Simulation summary

formula; space group; case; method; remark; result; experiment
Mn2Rh3Ge; P-3m1; at 6 GPa; rVV10; -; "density of states within about 0.2 eV of the Fermi level 0.305 states/eV per atom; spin polarisation near the Fermi level 65.80 %; largest spin moment on one atom 3.637 μB; magnetocrystalline anisotropy (positive for an easy axis) 0.024 meV/atom; magnetocrystalline anisotropy per volume (positive for an easy axis) 0.278 MJ/m³; orbital moment of the most magnetic element 0.026 μB"; -
hexaiodobenzene (C6I6); -; ε_biax = -0.75% in the (001) plane; rVV10; -; calculated smallest direct gap 1.094 eV; -
La4SnPbGe4; P4/m; -; DFT-HSE06; -; density of states within about 0.2 eV of the Fermi level 0.288 states/eV per atom; -
Ti3AuIn2; P4/mmm, #123; -; rMS-RPBEl; -; volume 18.3 Å³/atom; -
Hg3ZnS2Se2; Cmm2; -3% uniaxial strain along [100], other dimensions held; r²SCANh; -; calculated band gap 0.62 eV; -
C28H24N2O4S4; P-1; at 0.5 GPa; r²SCAN+D3(BJ); -; calculated smallest direct gap 1.385 eV; -
Si; C2/m, #12; -; DFT-HSE06; -; volume 20.9 Å³/atom; Si (Fd-3m): volume = 20.02 Å³/atom (298 K, diffraction)
CsCaBiBr6; P-31m; -; DFT-r2SCAN; -; calculated band gap 1.37 eV; -
Cr2MoAu12; I4/m, #87; -; DFT-r2SCAN; doubtful; formation energy 0.02 eV/atom; -
TaTiCo6; Pmm2; -1% biaxial strain in the (001) plane; EAM (force field); -; "energy relative to the unstrained cell 2.040 meV/atom; mean in-plane stress, positive in tension -2.657 GPa"; -
CBr3F; Pnma, #62; -; PET-MAD-S 1.6+D3(BJ) (machine-learned potential); -; volume 25.6 Å³/atom; -
CsScTe2; P63/mmc, #194; -; DFT-r2SCAN; -; "hole mass (harmonic mean over directions) 0.383 m_e; shear modulus (Hill average) 18.61 GPa; Young's modulus (Hill average) 46.67 GPa; elastic constant C11 52.73 GPa; elastic constant C12 19.69 GPa"; -
CdHg2ZnTe4; R3m, #160; -; PET-MAD-S 1.6 (machine-learned potential); -; volume 33.6 Å³/atom; -
Zr3Se2; I4/mmm, #139; at 3 GPa; GFN1-xTB (tight binding); -; volume 22.9 Å³/atom; -
HfZrSbAs; P3m1, #156; -; MS2; doubtful: it includes the strain energy of another functional's geometry; formation energy -0.96 eV/atom; -
C12H14N4O6Zn; P-1, #2; -; DFT (LDA); doubtful; hole mass (harmonic mean over directions) 2.836 m_e; -
ordered Hf0.25Zr0.75N; C2/m, #12; -; DFT-r2SCAN; -; density of states within about 0.2 eV of the Fermi level 0.307 states/eV per atom; -
δ-MoN; P63mc, #186; at 15 GPa; PET-MAD-S 1.6 (machine-learned potential); -; volume 9.6 Å³/atom; MoN (P63mc) at ambient pressure: volume = 10.01 Å³/atom (diffraction)
HfSiSe; P4/nmm, #129; ε_biax = +1% in the (100) plane; DFT-r2SCAN; without LO-TO splitting; highest zone-center phonon frequency 336 cm-1; -
Sb2SO6; Ccce, #68; same cell size and shape as Sb2SeO6; DFT-r2SCAN; -; mean electron effective mass 0.70 m_e; -
YbNi2O4; C2/m; -; DFT-HSE06; 4f levels left out; calculated band gap 0.00 eV; -
SiO2; Ia-3d, #230; -; non-SCC DFTB (tight binding); -; volume 16.4 Å³/atom; SiO2 (P3221): volume = 12.55 Å³/atom (diffraction)
NaLaZr2O6; Pmn21, #31; -; N12; doubtful; hole mass (harmonic mean over directions) 2.752 m_e; -
Cu2CrGeSe4; I-42m, #121; ε_biax = +1.5% in the (001) plane; CHGNet 0.3.0 (machine-learned potential); -; "energy relative to the unstrained cell 1.091 meV/atom; mean in-plane stress, positive in tension 0.501 GPa"; -
PbAuF5; P-1, #2; -; DFT-PBEsol; -; formation energy -1.59 eV/atom; -
Nb2Se3; P21/m, #11; strained +4.5% in shear between [001] and [010]; HISS; -; calculated band gap 0.00 eV; unstrained Nb2Se3 (P21/m): band gap = 0 eV (a metal, no gap)
Co2NiAl5; I4mm; +1.2% uniaxial strain along [100]; DFT-PBEsol; -; volume 12.4 Å³/atom; -
ScSbSe3; -; 2D slab, both in-plane lattice constants changed by +0.8%; DFT-r2SCAN; -; mean electron effective mass 0.26 m_e; -
Sr2Y2O5; P4/mmm, #123; -; DFT-PBEsol; -; formation energy -3.10 eV/atom; -
LaYRh2In4; C2/m, #12; -; DFT-r2SCAN; -; density of states within about 0.4 eV of the Fermi level 0.469 states/eV per atom; -
Mn3FePd4; P2/m, #10; -; PET-OMat-S (machine-learned potential); -; "shear modulus (Hill average) 46.36 GPa; Young's modulus (Hill average) 122.8 GPa; Poisson's ratio (Hill average) 0.324; longitudinal speed of sound in a polycrystal 4.425 km/s; transverse speed of sound in a polycrystal 2.258 km/s; elastic Debye temperature 307.1 K"; -
PdSnS; Pca21, #29; -; DFT-HSE06; -; calculated band gap 0.36 eV; -